According to DFT-r2SCAN, SnZr3 (space group Cmcm, No. 63) has an average volume per atom of 22.4 Å³ per atom. Experimentally, SnZr3 (Pm-3n) has a volume of 22.31 Å³/atom (diffraction). At the DFT-r2SCAN level, IrCrV2N (space group P4/mmm, No. 123) shows an average volume per atom of 11.8 Å³ per atom. At the r2SCAN+U level, CsMnNpCl6 (space group Imma) shows an average volume per atom of 36.0 Å³ per atom. At the DFT-r2SCAN level, CuPd4Sb (space group Cmmm, No. 65) shows an average volume per atom of 15.3 Å³ per atom. According to r2SCAN+rVV10, VTiRb2S4 (space group Fddd, No. 70) has an average volume per atom of 28.2 Å³ per atom. According to DFT-r2SCAN, AgLa (space group Pnma, No. 62) has an average volume per atom of 28.7 Å³ per atom. In experiments on AgLa (Pm-3m), the volume is 26.58 Å³/atom (diffraction). According to r2SCAN+U+rVV10, manganese trichloride (MnCl3) (space group P-1, No. 2) has an average volume per atom of 23.1 Å³ per atom. According to r2SCAN+rVV10, Sr5In2Bi6 (space group Pbam) has an average volume per atom of 35.6 Å³ per atom. According to DFT-r2SCAN, Gd2Si4CN6 (space group P21/c, No. 14) has an average volume per atom of 11.8 Å³ per atom. At the r2SCAN+rVV10 level, Ag2BaGeSe2S2 (space group Fmm2, No. 42) shows an average volume per atom of 24.7 Å³ per atom. According to r2SCAN+U, PuBrF (space group P4/nmm) has an average volume per atom of 21.7 Å³ per atom. At the DFT-r2SCAN level, Na3H5Se4O16 (space group P-1, No. 2) shows an average volume per atom of 12.5 Å³ per atom. Experimentally, it has a volume of 12.28 Å³/atom (diffraction).